{"compound": "Cd6S5Se", "space_group": "C222", "method": "HISS", "theoretical band gap [eV]": 2.5}
{"compound": "ordered Mg0.5Cd0.25Zn0.25O", "space_group": "I-42m", "method": "MACE-MPA-0 (machine-learned potential)", "elastic constant C44 [GPa]": 55.49, "Poisson's ratio (Hill average)": 0.344, "longitudinal speed of sound in a polycrystal [km/s]": 5.726, "transverse speed of sound in a polycrystal [km/s]": 2.792, "elastic Debye temperature [K]": 394.2}
{"compound": "MoGeSi", "space_group": "P4/mmm", "system": "lead replacing molybdenum (Pb_Mo) (next to 8 Ge and 2 Si), on 1 of 8 sublattice sites", "method": "DFT (r2SCAN)", "lattice constant a [Å]": 3.327, "lattice constant c [Å]": 8.181, "mean distance from the doped site to its 10 nearest neighbours [Å]": 2.884, "change in volume per atom [%]": 6.252}
{"compound": "Cd2STe", "space_group": "R3m", "system": "neutral S vacancy (site 3 of 4), 48-atom cell", "method": "hybrid DFT (HSE06)", "theoretical widest gap near the Fermi level [eV]": 0.713, "theoretical gap between filled and empty levels [eV]": 0.713}
{"compound": "calcium hydride iodide", "space_group": "P4/nmm", "system": "atomically thin sheet, layer count 2", "method": "r²SCAN+D3(BJ)", "ionization energy [eV]": 6.7}
{"compound": "Hf3PtS8", "space_group": "P2/m", "system": "sheet, 1 layer", "method": "optB88-vdW", "electron effective mass [electron masses]": 0.57}
{"compound": "Nb7Mo5", "space_group": "Cmmm", "system": "neutral N interstitial, 24-atom cell", "method": "DFT-PBEsol", "density of states within about 0.4 eV of the Fermi level [states/eV per atom]": 0.661}
{"compound": "ordered HfS0.75SeTe0.25", "space_group": "Pm", "system": "neutral interstitial lithium (Li_i), 24-atom cell, chemical potentials of the pure elements", "method": "DFT-PBEsol", "remark": "doubtful: it includes the strain energy of another functional's geometry", "formation energy [eV]": -1.5}
{"compound": "MgSc5Zn4", "space_group": "P4/mmm", "method": "PET-OMat-S (machine-learned potential)", "elastic constant C44 [GPa]": 59.09, "Poisson's ratio (Hill average)": 0.270, "longitudinal speed of sound in a polycrystal [km/s]": 5.112, "transverse speed of sound in a polycrystal [km/s]": 2.869, "elastic Debye temperature [K]": 351.6}
{"compound": "SrNbO3", "space_group": "R-3m", "method": "optPBE-vdW", "volume [Å³ per atom]": 13, "lab value": "SrNbO3 (Pnma): volume = 13.07 Å³/atom (diffraction)"}
{"compound": "ordered BaGa3Si0.5Ge0.5", "space_group": "Amm2", "method": "PET-OMat-S (machine-learned potential)", "formation energy [eV per atom]": -0.4}
{"compound": "BeAg2SnTe2S2", "space_group": "C2", "method": "BEEF-vdW", "hole mass (harmonic mean over directions) [m_e]": 0.210, "energy of mixing from BeAg2SnS4 and BeAg2SnTe4 in the I-4 structure [meV/atom]": 26.24}
{"compound": "SrPtO3", "space_group": "R-3", "system": "(11-20) surface plane, 11.1 Å thick", "method": "hybrid DFT (HSE06)", "electron affinity [eV]": 3.3}
{"compound": "Pt3B", "space_group": "P222_1", "system": "aluminum replacing boron (Al_B), on 1 of 8 sublattice sites", "method": "r²SCAN+SOC", "remark": "doubtful: it includes the strain energy of another functional's geometry", "substitution energy [eV]": 0.1}
{"compound": "ordered NbMoS2.5Se1.5", "space_group": "P1", "system": "antimony replacing selenium (Sb_Se) (site 1 of 3), on 1 of 6 sublattice sites", "method": "DFT (r2SCAN)", "density of states within about 0.4 eV of the Fermi level [states/eV per atom]": 0.524}
{"compound": "Ta2Mo3", "space_group": "R-3m", "system": "(0001) surface plane, 13.9 Å thick", "method": "DFT-PBEsol", "density of states within about 0.2 eV of the Fermi level [states/eV per atom]": 0.802}